Q: What does DFT (PBEsol) give for ordered Mg$_{0.5}$Hg$_{0.25}$Zn$_{0.25}$Se (R3m, #160)?
A: The volume per atom is 25.8 A^3/atom.

In the lab, unstrained SnO2 (cassiterite, P42/mnm) shows a density of 7 g/cm³ (synthetic). In the lab, unstrained SnO2 (rutile type, P42/mnm) shows a = 4.72, c = 3.16 Å.
Task: estimate the DFT (r2SCAN) result for rutile SnO$_2$ (P4$_2$/mnm, #136) (+2.4% strain applied along the [100] axis).
Answer: unit cell dimension c 3.190 Å, D$_{calc}$ 6.862 g/cm^3, ⟨d$_{NN}$⟩ 2.066 Å, smallest first-neighbour distance of tin 2.066 Å, maximum first-shell bond length around tin 2.070 Å and average transverse strain -0.891 %

Task: estimate the DFT (PBEsol) result for Mg$_2$InN (R$\bar{3}$m, #166).
Answer: bulk elastic modulus 65 GPa

Measurements on BeO (P63mc) find a highest zone-centre phonon of 1097 cm⁻¹ (bromellite, Raman).
Task: estimate the DFT (PBEsol) result for wurtzite BeO (remark: without LO-TO splitting).
Answer: highest-frequency Γ mode without LO–TO splitting 871 1/cm

Task: estimate the AM05 result for AuZnGe (F$\bar{4}$3m, #216).
Answer: volume per atom 18.5 A^3/atom

Q: What does evGW0@PBEsol give for Li2YBiTe4 (P2/m)?
A: The calculated band gap is 1.82 eV.

Q: What does DFT (r2SCAN) give for ordered Ba$_{0.5}$Sr$_{0.5}$In$_{0.25}$Ga$_{0.75}$Al (I4mm, #107)?
A: The lowest zone-center optical phonon frequency (negative if imaginary) is 66.10 1/cm.

Q: What does vdW-DF3-opt1 give for ZnGeS2 (P3m1)?
A: The volume per atom is 20.1 A^3/atom.

Task: estimate the DFT (r2SCAN) result for NaInI4 (I-4).
Answer: directionally averaged hole effective mass (harmonic mean) 1.327 m0

Task: estimate the PET-MAD-S 1.6 (machine-learned potential) result for ZrTi$_2$Pd$_3$Zn$_6$ (Imm2, #44) (remark: without LO-TO splitting).
Answer: highest-frequency Γ mode without LO–TO splitting 256 1/cm

Task: estimate the DD-RSH-CAM result for K$_2$AlH$_5$ (P4/mmm, #123).
Answer: calculated direct gap E$_g$,dir 5.388 eV

Task: estimate the DFT (PBEsol) result for Fr$_2$BiP$_2$ (Fmmm, #69).
Answer: volume per atom 41.4 A^3/atom

Q: What does hybrid DFT (HSE06) give for ordered BeZn$_{0.5}$Hg$_{0.5}$Se$_2$ (I$\bar{4}$, #82)?
A: The calculated band gap is 2.57 eV.

Task: estimate the DFT (PBEsol) result for Ag2SrO2 (C2/c).
Answer: static ε$_r$ 16.2

Q: What does DFT (r2SCAN) give for Rh$_2$AgCu$_3$ (P4/mmm, #123) (lattice parameters set to Rh$_2$AgZn$_3$ values)?
A: The net spin moment is 0.31 μ_B/atom.

Task: estimate the DFT (r2SCAN) result for Cd3ZnSe2Te2 (R3m).
Answer: heat of formation -0.65 eV/atom

Task: estimate the HSE12s result for ordered Ge$_{0.375}$Si$_{0.625}$ (R3m, #160) (-0.8% strain applied along the [0001] axis).
Answer: volume per atom 20.9 A^3/atom

Q: What does DFT (r2SCAN) give for CaFe$_2$Al$_3$ (P4/mmm, #123)?
A: The volume per atom is 16.3 A^3/atom.

When unstrained AgGaTe2 (I-42d) is measured, the volume is 29.51 Å³/atom (diffraction).
Task: estimate the MACE-MPA-0 (machine-learned potential) result for AgGaTe$_2$ (I$\bar{4}$2d, #122) (-0.75% strain applied along the [110] axis).
Answer: volume per atom 31.7 A^3/atom

Task: estimate the TM result for TiSn2O6 (P-31m).
Answer: heat of formation -2.15 eV/atom

Q: What does hybrid DFT (HSE06) give for CoNi$_3$Cu$_2$Sn$_2$ (Fmmm, #69) (at 6 GPa)?
A: The volume per atom is 12.5 A^3/atom.

Q: What does BEEF-vdW give for MgHf2Ir3 (P4/mmm) (on the lattice of MgNb2Ir3)?
A: The calculated band gap is 0.00 eV.

Task: estimate the DFT (r2SCAN) result for VGe (P2$_1$3, #198) (lattice parameters set to RuGe values).
Answer: ⟨d$_{NN}$⟩ 2.452 Å and mean bond length between the V site and its 13 nearest neighbours 2.777 Å

Task: estimate the hybrid DFT (HSE06) result for LaPtGe$_2$As (I4mm, #107).
Answer: bulk elastic modulus 104 GPa